MgN₂Zr (P3m1, #156) / r2SCAN / ρ_calc 4.69 g/cc / cohesive energy (E_coh) 5.76 eV per atom
BaGe₃LaLi₂ (Cmcm, #63), (111) slab / PBE / γ_surf 0.76 J m-2
LiZn2GaO4 (I-4) / r2SCAN+rVV10 / formation energy per atom -1.94 eV per atom
BaPtZn (Pnma) / r2SCAN+rVV10 / ρ_calc 9.38 g/cc / energy relative to the most stable decomposition products 38 meV per atom / cohesive energy (E_coh) 4.01 eV per atom / total DOS at the Fermi energy 0.29 per eV per atom
Pt3Rh/Rh(111), 250 °C, 10000 Pa / our DFT code (PBE) (remark: counted from water less hydrogen) / energy of oxygen in the adsorbed state 1.51 eV
Pr2Ni2I (P63/mmc) / r2SCAN / mean specific surface energy of the Wulff polyhedron 0.62 J m-2 / largest {hkl} Wulff area fraction 53 % / flatness of the equilibrium crystal habit 2.46 / elongation ratio of the Wulff shape 1 / equilibrium crystal shape (ECS) sphericity Ψ 0.81 / formation energy ΔE_f for a 5 nm crystallite -0.579 eV per atom
InNi₄Tm (F4̄3m, #216), (100) slab / RPBE / RPBE ΔE_ads(*O) -0.68 eV
LaRe₄Si₂ (Cmmm, #65), (010) slab, another cut of the same face / PBE / electron work function 2.20 eV
Al₂N₃Sc (Cmc2₁, #36), (100) slab / r2SCAN / γ_surf 1.99 J m-2
As₂CuMg₂ (P3m1, #156) / r2SCAN / formation energy per atom -0.44 eV per atom
IrLuPo (F4̄3m, #216), (110) slab / r2SCAN+rVV10 / γ_surf 1.19 J m-2
BCl₃ (T = 120 °C) / B3LYP-D3(BJ) / ΔE of reaction on oxide -0.72 eV
Nb₄STaTe₃ (Cm, #8) / r2SCAN+rVV10 / energy relative to the most stable decomposition products 74 meV per atom
FORh (P2₁/c, #14), start: r²SCAN / G₀W₀@r2SCAN / G0W0-corrected r2SCAN minimum direct band gap 1.50 eV / smallest vertical gap minus band gap by single-shot GW on r2SCAN orbitals 0.08 eV
PrPt2 (Fd-3m) / r2SCAN / volume 19.6 A^3/atom [measured: volume = 19.09 Å³/atom (diffraction)]
O₆Sr₂TaTl (R3, #146) / PBE / volume 14.5 A^3/atom
CI₂Sc₂ (R3̄m, #166) / HSE06 / calculated band gap 0.76 eV
Re₂Si₂V (P4/mbm, #127) / r2SCAN / largest atom-resolved magnetic moment 1.70 μB / saturation magnetization 0.00 T / magnitude of the spin polarization at the Fermi level 0.0 % / lowest energy among non-FM spin configurations, referenced to FM -187 meV per magnetic atom
BeGa₂Se₄ (I4̄, #82), (100) slab / HSE06, with the vacuum from r2SCAN+rVV10 / HSE06 ionization potential of the most stable surface 6.81 eV / EA (HSE06) 3.84 eV
4H-SiC crystal grown in hydrogen (10^−1 bar, 2100 °C, anion share 1) with Al incorporated at 10^19.1 cm⁻³ and then heat-treated at 1200 °C / HSE06 defect energies in mass action (remark: hydrogen from H2 or its compound with the anion, whichever gives it the lower chemical potential) / log₁₀ of the valence-band hole concentration in cm⁻³ 17.91 / dopant supersaturation -0.950 eV
BeCo2O4 (P-3m1) / r2SCAN / bulk modulus 240 GPa
Na3AlF6 (P21/c) / r2SCAN / formation energy per atom -3.40 eV per atom [measured: formation enthalpy = -3309.5 kJ/mol (α, 298 K)]
B₆Ni₂Tb (Immm, #71) / PBEsol / volume 8.9 A^3/atom
AlPd₂Sr₂ (Immm, #71), (001) slab / PBE / γ_surf 0.55 J m-2
C₃CaK₄N₆ (R3̄m, #166) / an estimate of Eu²⁺'s light (r2SCAN+U ΔSCF and a learned potential's force constants) / estimated Eu²⁺ Stokes shift 0.25 eV / estimated Eu²⁺ emission bandwidth at 300 K 209 meV
germanium-doped GaSb containing 40 mol% AlSb, with a dopant concentration of 10^19.1 cm⁻³, after growth in 10^−3 bar of hydrogen at 520 °C and anion share 0 followed by annealing at 350 °C / VASP (PBEsol) / log₁₀ of the valence-band hole concentration in cm⁻³ 19.10 / decimal logarithm of the solubility in atoms per cubic centimetre 20.39 / dopant supersaturation -0.420 eV
InAs-based alloy (GaAs fraction: 47%, dopant: Zn, doping level: 10^18.6/cm³, growth temp.: 700 °C, anion share: 0.8) / HSE (33% exact exchange) defect and phase energies with PBEsol corrections in mass action / decimal logarithm of the solubility in atoms per cubic centimetre 19.42 / dopant supersaturation -0.320 eV
LiP₂S₆Tl (P312, #149) / HSE06 / calculated band gap 1.42 eV
CN₇Ti₅ (Pmmm, #47), compare: mixture / BEEF-vdW against the same mixture / BEEF-vdW decomposition energy ΔE_d (compound minus competing-phase mixture) 92 meV per atom
Ir/Co1/Ni3/Co1/Rh1/Zn1 at −2.5% strain / PBEsol / energy cost of straining the magnet and cap 1.97 J m-2
CsRaPt4 (F-43m) / r2SCAN+rVV10 / magnetic moment per atom 0.00 μB per atom
fluorite-type AuGa₂, (111) slab / PBE / electron work function 4.16 eV